First-principles data

| formula | symmetry | case | method | remark | result | measured |
|---|---|---|---|---|---|---|
| PdCoSe2 | R-3m | +2.4% biaxial strain in the (0001) plane | PBEsol | - | mean atomic volume 18.2 Å³/atom | - |
| Na | #139 | - | r2SCAN | - | density of electronic states g(E) within roughly 0.2 eV on either side of the Fermi level 0.442 states/eV per atom; ⟨v_F⟩ 11.20 10⁵ m/s; C11 7.98 GPa; C12 8.23 GPa; C13 6.58 GPa; C33 10.58 GPa | - |
| SbAlNP | #156 | - | PET-OMat-S (machine-learned potential) | - | C44 15.84 GPa | - |
| Sr2HfSnO6 | C2/m | - | LDA | - | mean atomic volume 13.1 Å³/atom | - |
| ordered Hf0.5Zr0.5SiO4 | #25 | - | PBE | - | theoretical energy band gap 2.90 eV | - |
| Ru2CoNiSi8 | R3m | - | PBE | - | formation energy -0.35 eV/atom | - |
| ordered Ge0.9Si0.1 | #119 | - | PBE+D3(BJ) | - | formation energy 0.02 eV/atom | - |
| HfGeO4 | #123 | - | PBEsol | - | mean atomic volume 9.9 Å³/atom | HfGeO4 (I41/a): volume 10.34 Å³/atom (diffraction) |
| Ag3SCl | #146 | - | PET-MAD-S 1.6 (machine-learned potential) | - | modulus of rigidity (Hill average) 7.95 GPa; VRH Young's modulus 22.40 GPa; C11 53.88 GPa; C12 38.17 GPa; C13 33.94 GPa; C33 51.01 GPa | - |
| MnFeCo2 | #35 | - | PBE | - | density of electronic states g(E) within roughly 0.2 eV on either side of the Fermi level 1.313 states/eV per atom; spin polarisation near the Fermi level -14.12 %; largest local spin magnetic moment μ_spin 2.565 μ_B | - |
| Ag2NiSe2O6 | R-3m | - | PBE+U | - | lattice parameter a 5.533 Å; cell length c 17.02 Å | - |
| MoS2 | - | sheet, -1.6% biaxial strain in its plane | PBEsol | - | EA 4.05 eV | - |
| MgCd2ZnS4 | P3m1 | P3m1 order with 10% unlike pairs | PBE | doubtful: it includes the strain energy of another functional's geometry | relative energy vs. the P3m1 ordering with 40% heteroatomic pairs 0.206 meV/atom | - |
| defect chalcopyrite CdAl2S4 | - | at 2 GPa | PBE | - | mean atomic volume 22.2 Å³/atom | CdAl2S4 (I-4) at ambient pressure: volume 22.82 Å³/atom (diffraction) |
| tetragonal BaO2 | - | +3% uniaxial strain along [110], other dimensions held | r2SCAN | - | directionally averaged hole effective mass (harmonic mean) 2.760 m_0; E_strained − E_unstrained 6.375 meV/atom; σ (uniaxial, tension positive) 3.845 GPa | - |
| Li4TiVO6 | #15 | - | PBE+U | - | mean atomic volume 9.0 Å³/atom | - |